DFT results

crystal & space group & theory & remark & result & experimental value \\
\hline
GaB$_5$N$_6$ & P$\bar{6}$2m & HSE06 & doubtful & orientationally averaged effective hole mass (harmonic average) 0.927 m₀ & - \\
Ga2GeSe & I-42d & mBEEF & - & orientationally averaged effective hole mass (harmonic average) 0.158 m₀ & - \\
CsMgZn3P3 & Pmm2 & mBJ & - & orientationally averaged effective hole mass (harmonic average) 0.573 m₀ & - \\
Y$_2$Ge$_3$N$_4$O$_3$ & P$\bar{4}$2$_1$m & PBEsol & - & orientationally averaged effective hole mass (harmonic average) 1.815 m₀; Voigt–Reuss–Hill shear modulus 70.49 GPa; E$_{VRH}$ 180.9 GPa; elastic stiffness constant C$_{11}$ 239.3 GPa; elastic stiffness constant C$_{12}$ 116.7 GPa & - \\
SrY2O4 & Fd-3m & PBEsol & - & orientationally averaged effective hole mass (harmonic average) 1.489 m₀; Voigt–Reuss–Hill shear modulus 41.00 GPa; E$_{VRH}$ 110.2 GPa; elastic stiffness constant C$_{11}$ 150.8 GPa; elastic stiffness constant C$_{12}$ 100.6 GPa; elastic stiffness constant C$_{44}$ 56.95 GPa & SrY2O4 (Pnma): shear modulus 64 GPa (polycrystal, 99% dense, ultrasonic pulse-echo), Young's modulus 162 GPa (polycrystal, 298 K, 98.8% dense, ultrasonic pulse-echo) \\
MgSrBaS$_2$I$_2$ & I4mm & N12 & - & orientationally averaged effective hole mass (harmonic average) 0.847 m₀; Voigt–Reuss–Hill shear modulus 17.46 GPa; E$_{VRH}$ 44.39 GPa; maximum zone-centre phonon frequency ω$_{max}$ of the modelled cell 358.9 cm^-1; mixing energy relative to Ba$_2$MgS$_2$I$_2$ and Sr$_2$MgS$_2$I$_2$ in the I4/mmm structure 0.881 meV/atom; VRH Poisson's ratio 0.272 & - \\
Ba$_2$CPNBr$_2$ & Cm & PBEsol & - & orientationally averaged effective hole mass (harmonic average) 1.812 m₀; Voigt–Reuss–Hill shear modulus 8.68 GPa; E$_{VRH}$ 23.76 GPa; maximum zone-centre phonon frequency ω$_{max}$ of the modelled cell 1873 cm^-1; VRH Poisson's ratio 0.368; v$_L$ (polycrystal) 3.233 km s⁻¹ & - \\
AlB$_2$PAs$_2$ & Imm2 & HLE17 & - & orientationally averaged effective hole mass (harmonic average) 0.286 m₀ & - \\
SnPb$_4$S$_3$Se$_2$ & Cm & BEEF-vdW & doubtful & orientationally averaged effective hole mass (harmonic average) 0.199 m₀ & - \\
BiPb$_2$ScO$_6$ & P2$_1$/c & r2SCAN+rVV10 & - & orientationally averaged effective hole mass (harmonic average) 2.593 m₀ & - \\
Sr3BeN2O & P4/mmm & r2SCAN+rVV10 & - & orientationally averaged effective hole mass (harmonic average) 0.732 m₀ & - \\
TaTlRa$_2$O$_6$ & Fm$\bar{3}$m & HSE06 & doubtful & orientationally averaged effective hole mass (harmonic average) 0.687 m₀ & - \\